{"compound": "RbYTe₂", "space_group": "P6₃/mmc, #194", "method": "HSE06 hybrid DFT", "calculated energy band gap [eV]": 2.0}
{"compound": "TaO(PO₄) (tantalum oxide phosphate)", "space_group": "P4/n, #85", "method": "HSE06 hybrid DFT", "calculated energy band gap [eV]": 5.5}
{"compound": "W₂Se₂IBr", "space_group": "P-4m2, #115", "method": "HSE06+D3", "calculated energy band gap [eV]": 1.9}
{"compound": "Zn4SiTe6", "space_group": "P-42m", "method": "HSE06 hybrid DFT", "calculated energy band gap [eV]": 1.6}
{"compound": "Pd3Pb", "space_group": "Pm-3m", "method": "r2SCAN meta-GGA", "calculated energy band gap [eV]": 0.0}
{"compound": "TaS2Br2", "space_group": "P-1", "method": "HSE06+D3", "calculated energy band gap [eV]": 2.4}
{"compound": "BaPaIr₂", "space_group": "Fm-3m, #225", "method": "r2SCAN meta-GGA", "calculated energy band gap [eV]": 0.0}
{"compound": "Ti3OsGa5H", "space_group": "P-6", "system": "no spin", "method": "r2SCAN meta-GGA", "calculated energy band gap [eV]": 0.0}
{"compound": "Sc2O2S", "space_group": "P63/mmc", "method": "HSE06 hybrid DFT", "calculated energy band gap [eV]": 3.2}
{"compound": "LaSn2", "space_group": "Imma", "system": "no spin", "method": "r²SCAN+rVV10", "calculated energy band gap [eV]": 0.0}
{"compound": "RbAcTiO4", "space_group": "P4/nmm", "method": "DD-r²SCANH with spin-orbit coupling", "calculated energy band gap [eV]": 4.9}
{"compound": "BaSeS", "space_group": "Cc, #9", "method": "HSE06 hybrid DFT", "calculated energy band gap [eV]": 2.1}
{"compound": "CaCuC", "space_group": "C2/m", "system": "no spin", "method": "r²SCAN+rVV10", "calculated energy band gap [eV]": 0.0}
{"compound": "TaNBr2", "space_group": "Imm2", "method": "HSE06 hybrid DFT", "calculated energy band gap [eV]": 1.0}
{"compound": "AlVO₄ (aluminum orthovanadate)", "space_group": "C2/m, #12", "method": "HSE06 hybrid DFT", "calculated energy band gap [eV]": 3.8}
{"compound": "YO(OH) (yttrium oxide hydroxide)", "space_group": "Pnma, #62", "method": "r²SCAN+rVV10", "calculated energy band gap [eV]": 4.8}
{"compound": "Ca₂SiO₄ (C2S)", "space_group": "Pna2₁, #33", "method": "r2SCAN meta-GGA", "calculated energy band gap [eV]": 5.4}
{"compound": "RbCdZrF₇", "space_group": "Cmcm, #63", "method": "r2SCAN meta-GGA", "calculated energy band gap [eV]": 6.1}
{"compound": "Sr2CaTeO6", "space_group": "I4/m", "method": "HSE06 hybrid DFT", "calculated energy band gap [eV]": 5.4, "experimental value": "Sr2CaTeO6 (monoclinic double perovskite, P21/c): band gap = 3.75 eV (ceramic, UV-vis diffuse reflectance)"}
{"compound": "CdBr2", "space_group": "P-3m1", "method": "HSE06 hybrid DFT", "calculated energy band gap [eV]": 4.1, "experimental value": "CdBr2 (R-3m): band gap = 4.5 eV"}
{"compound": "Tl₄V₂O₇ (thallium pyrovanadate)", "space_group": "P-3m1, #164", "method": "HSE06 hybrid DFT", "calculated energy band gap [eV]": 3.1}
{"compound": "BiInGeO6", "space_group": "P312", "method": "r²SCAN+rVV10", "calculated energy band gap [eV]": 1.1}
{"compound": "LiSrVS₄", "space_group": "I-4, #82", "method": "HSE06 hybrid DFT", "calculated energy band gap [eV]": 1.6}
{"compound": "YBiO4", "space_group": "P2/c", "method": "HSE06 hybrid DFT", "calculated energy band gap [eV]": 2.2}
{"compound": "PbBiO₂Br (lead bismuth oxybromide)", "space_group": "Cmcm, #63", "method": "HSE06+D3", "calculated energy band gap [eV]": 2.7, "experimental value": "PbBiO2Br (alloy, I4/mmm): band gap = 2.3 eV (absorption edge in diffuse reflectance at ambient pressure)"}
{"compound": "Nd₂O₂Se (neodymium oxyselenide)", "space_group": "P-3m1, #164", "method": "HSE06 hybrid DFT", "remark": "4f levels left out", "calculated energy band gap [eV]": 3.1}
{"compound": "Y₂PI₂", "space_group": "R-3m, #166", "method": "rev-vdW-DF2", "calculated energy band gap [eV]": 0.0}
{"compound": "KCuZnS₂", "space_group": "I-4m2, #119", "method": "r2SCAN meta-GGA", "calculated energy band gap [eV]": 1.6}
{"compound": "CuAsO₄", "space_group": "C2/c, #15", "method": "r²SCAN+rVV10", "calculated energy band gap [eV]": 1.3}
{"compound": "Ra₂AlNbO₆", "space_group": "Fm-3m, #225", "method": "HSE06 hybrid DFT", "calculated energy band gap [eV]": 4.4}
{"compound": "chalcopyrite zinc tin diarsenide", "space_group": "I-42d, #122", "method": "HSE06 hybrid DFT", "calculated energy band gap [eV]": 0.8, "experimental value": "band gap = 0.7 eV"}
{"compound": "defect chalcopyrite HgAl₂Se₄", "space_group": "I-4, #82", "method": "HSE06 hybrid DFT", "calculated energy band gap [eV]": 2.5}